DFT-PBEsol predicts that beta-Si$_{3}$N$_{4}$ (under uniaxial strain of +2.4% in the [1$\bar{1}$00] direction) has a c of 2.903 Å, a crystallographic density D$_{x}$ of 3.143 g/cm^3, a mean nearest-neighbour distance of 1.742 Å, a distance from silicon to the closest atom in its first coordination shell of 1.740 Å, a longest Si–neighbour distance in the first coordination sphere of 1.758 Å and a mean transverse normal strain of -0.646 %. In the lab, unstrained Si3N4 (P63/m) shows a = 7.601, c = 2.906 Å (200 K, diffraction). In the lab, unstrained Si3N4 (β, P63/m) shows a density of 3190 kg/m³ (theoretical pore-free density).